Computed values

| Formula | Symmetry | System | experimental value | Functional | Remark | Result |
|---|---|---|---|---|---|---|
| ordered Hg0.25Zn0.75S | P3m1 | -1.5% biaxial strain parallel to (0001) | - | mBJ | - | effective mass of electrons 0.28 m_e |
| smithsonite (zinc(II) carbonate) | R-3c | +1.5% biaxial strain parallel to (0001) | - | GGA-PBEsol | - | effective mass of electrons 0.65 m_e |
| B-ditantalum pentoxide | - | - | Ta2O5 (Pmmm): volume 12.73 Å³/atom (diffraction) | r²SCAN | - | volume per atom 12.0 Å³ per atom |
| PbSi3C2Ge2 | P3m1 | - | - | DFT-LDA | - | density of states N(E) averaged over approximately E_F ± 0.4 eV 0.255 states/eV per atom |
| Ba3HfZr2O9 (barium hafnium zirconium oxide) | P4/mmm | - | - | MACE-MPA-0 (machine-learned potential) | - | volume per atom 15.2 Å³ per atom |
| Hf2TiS3Se3 | P3m1 | +1.2% biaxial strain in the (0001) plane | - | PBE+D3(BJ) | - | volume per atom 22.1 Å³ per atom |
| Pt6PbSb (platinum lead antimonide) | P4/mmm | - | - | MACE-MPA-0 (machine-learned potential) | - | volume per atom 17.4 Å³ per atom |
| CdHgZnTe3 | P3m1 | - | - | GGA-PBE | doubtful: the gap is so narrow that the bands may be crossed or inverted | theoretical band gap 0.07 eV |
| rhombohedral perovskite potassium metaniobate | - | - | KNbO3 (Amm2): electronic permittivity 4.69, refractive index 2.2 (single crystal, at 633 nm); KNbO3 (orthorhombic, Amm2): size of the birefringence 0.1323 (single crystal, at 1064 nm) | GGA-PBEsol | - | wavenumber of the lowest-lying optical phonon at the Brillouin zone centre (negative if imaginary) 179.3 cm^-1; mean high-frequency relative permittivity 5.547; n_∞ (orientational average) 2.355; optical birefringence (extraordinary minus ordinary) -0.088 |
| lead(II) selenite | - | atomically thin sheet, +1.5% equibiaxial in-plane strain | - | r²SCAN+SOC | - | strain energy per atom 1.588 meV per atom; mean normal membrane stress (tension positive) 0.418 N/m |
| Ge3P4 | P63/m | - | - | GGA-PBE | doubtful: the gap is so narrow that the bands may be crossed or inverted | theoretical minimum direct band gap 0.067 eV |
| LaYCr2O6 | R3 | +2% uniaxial strain along [0001], other dimensions held | - | GGA-PBE | - | mean nearest-neighbour (NN) spacing 2.055 Å; shortest Cr–X distance (X in the first shell) 1.984 Å; longest center-to-vertex distance in the Cr coordination polyhedron 2.011 Å |
| WTi3O8 (tungsten titanium oxide) | C2/m | - | - | GGA-PBE | - | unit cell dimension a 9.440 Å; lattice constant b 5.923 Å; c 4.708 Å; density 5.747 g/cm3; mean nearest-neighbour (NN) spacing 1.974 Å; conventional unit cell angle β 91.04 ° |
| Zr2Mo5CrN8 (zirconium molybdenum chromium nitride) | P2/m | +3.6% biaxial strain parallel to (001), zero out-of-plane strain | - | GGA-PBEsol | doubtful | maximum spin magnetic moment on a single atom 1.782 Bohr magnetons; strain energy per atom 50.99 meV per atom |
| FeClBr | - | sheet | - | GGA-PBE | - | density of states N(E) averaged over approximately E_F ± 0.2 eV 0.761 states/eV per atom; spin polarisation in the vicinity of the Fermi level -100 %; maximum spin magnetic moment on a single atom 3.440 Bohr magnetons; in-plane ⟨Y_2D⟩ 37.07 N/m |
| WNb2C3 (tungsten niobium carbide) | P-3m1 | at 7.5 gigapascals | - | r²SCAN | - | density of states N(E) averaged over approximately E_F ± 0.2 eV 0.386 states/eV per atom |